According to HSE12s, Ta2Pd [I4/mmm] has a calculated bandgap energy of 0.0 eV.
According to AM05, TaP [I41md] (+0.8% biaxial strain in the (001) plane) has a calculated bandgap energy of 0.0 eV. Measurements on unstrained TaP (I41md) find a band gap of 0 eV (metallic, no gap).
At the HSE06 level, anti-ThCr2Si2-type BiLa2O2 (+2.25% shear strain between [001] and [100]) shows a calculated bandgap energy of 0.0 eV.
According to DD-r2SCANH, O2Si [P21/c, monoclinic] (-0.75% biaxial strain in the (100) plane) has a calculated bandgap energy of 10.6 eV. In experiments on unstrained O2Si (phase not stated), the band gap is 9.0 eV (indirect).